DFT results

When hexagonal FeGe (space group P6/mmm) is calculated with rVV10 (remark: in its own antiferromagnetic order), the net magnetic moment is 0.00 μB/atom. In the lab, FeGe (B20, P213) shows a saturation moment per atom of 0.5 μB (bulk, field-saturated helimagnet).
When LiCuVO4 (space group Imma) is calculated with revPBE (remark: it relaxed far from the starting structure), the electronic permittivity is 5.37.
We ran G₀W₀@r2SCAN, plus r2SCAN's shift by spin-orbit coupling on thallium selenide iodide (Tl6SeI4) (space group P4/mnc) (on the r2SCAN+rVV10 structure) and found that its calculated band gap is 2.23 eV. In the lab, it shows an optical gap of 1.86 eV (at an unstated temperature).
When cubic lanthanum sesquioxide (space group Ia-3) is calculated with revPBE+D3, the volume is 18.2 Å³/atom. In the lab, it shows a volume of 18.62 Å³/atom (diffraction).
When scacchite (MnCl2) (space group R-3m) is calculated with PET-OMATPES (a learned potential that was trained on r2SCAN), at its own relaxed structure and not DFT's, the formation energy is -1.66 eV/atom. Experimentally, it has a formation enthalpy of -112 kcal/mol, or -1.619 eV/atom (298 K).
We ran HSEsol on α-bismuth orthotantalate and found that its calculated band gap is 4.49 eV. As measured, BiTaO4 (phase not stated) has a band gap of 2.6 eV.
We ran SCAN on cubic cadmium difluoride and found that its isotropic shear modulus is 35.9 GPa, its isotropic Young's modulus is 97.4 GPa, its isotropic Poisson's ratio is 0.357, its elastic constant C11 is 192 GPa, its elastic constant C12 is 74.5 GPa and its elastic constant C13 is 74.5 GPa. Experiment gives it a shear modulus of 33.01 GPa (fluorite, 295 K, Hill average of single-crystal constants, ultrasonic pulse), a Poisson's ratio of 0.36 (fluorite, 295 K, Hill average of single-crystal constants, ultrasonic pulse), a C11 of 184 GPa (fluorite, single crystal, 295 K) and a C12 of 68 GPa (fluorite, single crystal, 300 K, ultrasonic).
We ran PBE0 on calcite-type VBO3 (space group R-3c) and found that its calculated least direct gap is 3.70 eV.
We ran r2SCAN+D4 on fergusonite LaNbO4 (space group C2/c) and found that its static dielectric constant is 23.8. As measured, it has a static permittivity of 19.3 (ceramic, at microwave frequency).
When ZnMn2As2 (space group P-3m1) is calculated with revTPSS (remark: in its own antiferromagnetic order), the net magnetic moment is 0.00 μB/atom.
We ran rev-vdW-DF2 on InMnCu2 (space group Fm-3m) and found that its formation energy is 0.09 eV/atom.
When Fe4CaSb12 (space group Im-3) is calculated with B3LYP (remark: perhaps far from converged in the k-mesh), the Debye temperature is 284 K.
When barium manganese trioxide (BaMnO3) (space group P6_3mc) is calculated with AM05, the calculated band gap is 1.59 eV.
When CsCl-type thallium monobromide is calculated with RPBE, the longitudinal speed of sound is 1.68 km/s, the transverse speed of sound is 0.764 km/s and the Debye temperature is 66.6 K. In experiments on TlBr (Pm-3m), the longitudinal speed of sound is 2.142 km/s (CsCl type, single crystal, 298 K, Hill average of single-crystal constants, ultrasonic pulse), the transverse speed of sound is 1.096 km/s (CsCl type, single crystal, 298 K, Hill average of single-crystal constants, ultrasonic pulse) and the Debye temperature is 115 K.
When NaCl-type holmium(III) nitride is calculated with HSEsol, the lattice constant a is 4.813 Å. Experiment gives HoN (Fm-3m) a = 4.874 Å (NaCl type).
When vysotskite (PdS) (space group P42/m) is calculated with DFT (r2SCAN), the volume is 17.5 Å³/atom. In experiments on PdS (P42/m), the volume is 17.08 Å³/atom (diffraction).
We ran DFT (PBE) on monoclinic Ni3Ta and found that its spin moment of Ni is 0.00 μB.
When FeB-type manganese monoboride (space group Pnma) is calculated with HSEsol, the spin moment of Mn is 3.09 μB.
When scheelite-type barium molybdate(VI) (space group I4_1/a) is calculated with DFT (PBEsol), the isotropic shear modulus is 25.1 GPa, the isotropic Young's modulus is 66.4 GPa, the isotropic Poisson's ratio is 0.325, the elastic constant C11 is 97.1 GPa, the elastic constant C12 is 56.9 GPa and the elastic constant C13 is 45.3 GPa.
We ran BLYP on matlockite-type bismuth(III) oxychloride (remark: it relaxed far from the starting structure) and found that its calculated least direct gap is 3.21 eV. In the lab, BiOCl (P4/nmm) shows a smallest direct gap of 3.5 eV (298 K, optical absorption).
When ZnLa2BaO5 (space group I4/mcm) is calculated with r2SCAN+D3, the formation energy is -3.12 eV/atom.
When titanium tin carbide MAX phase is calculated with rev-vdW-DF2, the volume is 14.8 Å³/atom.
We ran HSEsol on rock-salt KCl (space group Fm-3m) and found that its calculated band gap is 6.45 eV. Experiment gives it a band gap of 8.7 eV.
When cubic Laves phase Cr2Zr is calculated with vdW-DF2, the elastic constant C33 is 220 GPa, the elastic constant C44 is 48.9 GPa and the elastic constant C66 is 48.9 GPa.
We ran vdW-DF2 on CuSO4·5H2O (space group P-1) and found that its net magnetic moment is 0.05 μB/atom.
We ran revPBE on Co3LuB2 (space group P6/mmm) and found that its lattice constant a is 4.975 Å and its lattice constant c is 3.028 Å. Experiment gives it a = 4.959, c = 3.035 Å (diffraction).
We ran r2SCAN+D3 on carlinite (dithallium sulfide) and found that its volume is 29.3 Å³/atom. Measurements on it find a volume of 28.91 Å³/atom (diffraction).
When SrHI3O9 (space group P2_1/c) (on the r2SCAN structure) is calculated with B3LYP, the calculated least direct gap is 4.95 eV.
When BiAgP2S6 (space group P-1) is calculated with revTPSS (remark: it relaxed far from the starting structure), the volume is 22.9 Å³/atom. As measured, it has a volume of 21.67 Å³/atom (293 K, diffraction).
We ran vdW-DF-cx on diiron arsenide (Fe2As) (space group P4/nmm) and found that its spin moment of Fe is 2.07 μB. Experiment gives it an ordered moment of 1.28 μB (for Fe, neutron diffraction).
When ZnTe (space group F-43m) is calculated with DFT (LDA), the calculated band gap is 1.27 eV. In experiments on it, the band gap is 2.26 eV (298 K).
When YGG (YGG) is calculated with LAK, the isotropic shear modulus is 92.6 GPa, the isotropic Young's modulus is 235 GPa, the isotropic Poisson's ratio is 0.269, the elastic constant C11 is 284 GPa, the elastic constant C12 is 113 GPa and the elastic constant C13 is 113 GPa. In the lab, it shows a shear modulus of 92 GPa (garnet, single crystal, average from measured elastic constants, Brillouin scattering), a Young's modulus of 235 GPa (garnet, single crystal, average from measured elastic constants, Brillouin scattering), a Poisson's ratio of 0.28 (garnet, single crystal, average from measured elastic constants, Brillouin scattering), a C11 of 290.3 GPa (garnet, single crystal, 300 K) and a C12 of 116 GPa (single crystal).